Computed values

MnAsO$_{4}$ (manganese(III) arsenate) (P2$_{1}$/c, No. 14)
functional: a test of r²SCAN+U's magnetic order (no splitting calculated)
mean altermagnetic spin-splitting energy calculated with the HSE06 hybrid functional: 0.000 eV

lithium nickel titanium oxide (Li$_{2}$NiTiO$_{4}$) (Imma, No. 74)
functional: r²SCAN+U
D$_{calc}$: 4.31 g/cm³
energy above the convex hull of competing phases: 48 meV atom⁻¹

Li$_{2}$Pd$_{2}$Sn intermetallic (R3m, No. 160)
functional: r2SCAN
formation energy from the elements: -0.6 eV/atom

cesium potassium palladium hydride (CsK$_{3}$Pd$_{2}$H$_{4}$) (P4/mmm, No. 123)
functional: HSE06
calculated E$_{g}$ (direct): 1.44 eV

AgTl$_{2}$SbSe$_{4}$ (R3m, No. 160)
functional: r²SCAN+rVV10
D$_{calc}$: 7.83 g/cm³
energy above the convex hull of competing phases: 12 meV atom⁻¹
cohesive energy: 2.99 eV/atom
DOS at the Fermi level: 0.16 per eV per atom

Fe4UP12 (Im-3)
functional: r2SCAN
largest local moment: 1.91 μB
spontaneous magnetization: 0.10 T
experiment: saturation moment per atom = 0.112 μB (filled skutterudite, single crystal, 1.9 K, magnetisation reached at 3 T)

Mg3Tc2H15 (R3)
functional: r2SCAN
largest local moment: 0.44 μB
spontaneous magnetization: 0.00 T
energy change from FM to the most stable non-FM ordering: -1 meV per magnetic atom

lithium gallium chromium oxide (Li$_{2}$GaCrO$_{4}$) (P2/c, No. 13)
functional: PBEsol
bandwidth W of the frontier d manifold: 1.02 eV
maximum hopping amplitude t$_{max}$ of the frontier d bands: 0.294 eV
on-site energy spread within the frontier d manifold: 0.09 eV

iron ruthenium silicide (FeRuSi) (P3m1, No. 156)
functional: r²SCAN+rVV10
formation energy from the elements: -0.4 eV/atom

cesium lithium molybdenum chloride (Cs$_{2}$LiMoCl$_{6}$) (R$\bar{3}$, No. 148)
functional: r²SCAN+U+rVV10
largest local moment: 2.07 μB
spontaneous magnetization: 0.00 T

spinel manganese thiochromite (Fd$\bar{3}$m, No. 227)
functional: PBE
average volume per atom: 18 Å³ per atom
experiment: volume = 18.45 Å³/atom (diffraction)

Zr2CoH5 (I4cm)
functional: PBE
D$_{calc}$: 6.05 g/cm³
energy above the convex hull of competing phases: 53 meV atom⁻¹
cohesive energy: 4.01 eV/atom
DOS at the Fermi level: 0.34 per eV per atom